Calculated properties

According to r²SCAN+rVV10, NiCoPS3 (Pmn21, orthorhombic) has a theoretical smallest direct band-gap energy Eg,dir of 0.69 eV.
According to DFT-PBEsol, CsLaZnTe3 (Cmcm) has an atomic volume of 37.6 A^3/atom. Measurements on it find a volume of 37.97 Å³/atom (153 K, diffraction).
According to a fit to the RPA's screening (on r²SCAN's bands), CsBiS2 (R-3m, rhombohedral) has a screening wavenumber of 1.19 Å⁻¹.
According to DFT-PBE, Cs2SnI6 double perovskite has a magnetization M of 0.00 μB/atom.
According to DFT-r2SCAN, KB2PO6 (Cc, monoclinic) has a formation enthalpy of -2.49 eV/atom.
At the r²SCAN+rVV10 level, Mn5Cu8Sb (Cmmm, orthorhombic) shows a largest atomic magnetic moment of 3.99 μ_B, a net magnetization of 0.74 T, an absolute spin polarisation at the Fermi level of 9 % and an energy of the lowest non-ferromagnetic order relative to the ferromagnetic state of -82 meV per magnetic atom.
At the DFT-PBE level, K4LiAlS4 (I222, orthorhombic) shows a magnetization M of 0.00 μB/atom.
At the r²SCAN+rVV10 level, CsPbI3 (P-1) shows a magnetization M of 0.00 μB/atom.
According to DFT-r2SCAN, MgCN3H3 (P63/m, hexagonal) has a formation enthalpy of -0.53 eV/atom.
According to DFT-r2SCAN, ScUS3 (Cmcm, orthorhombic) has a magnetization M of 0.00 μB/atom.
At the r²SCAN+U level, iseite (Mn2Mo3O8) shows a magnetization M of 0.00 μB/atom.
At the DFT-r2SCAN level, Sc2Pb (I4/mmm, tetragonal) shows an atomic volume of 24.7 A^3/atom.
At the DFT-r2SCAN level, La2Co9Ni8 (R-3m) shows a magnetization M of 1.00 μB/atom.
According to r²SCAN+U, NiPoF6 (R-3, rhombohedral) has a theoretical smallest direct band-gap energy Eg,dir of 4.69 eV.
According to DFT-HSE06, CoAlO2(OH)2 (P21/m, monoclinic) has a theoretical electronic band gap of 4.09 eV.
According to DFT-PBE, LaCuI (P-3m1, trigonal) has a ρ of 5.42 g/cm3, a cohesive energy of 3.85 eV/atom and a N(EF) of 0.56 per eV per atom.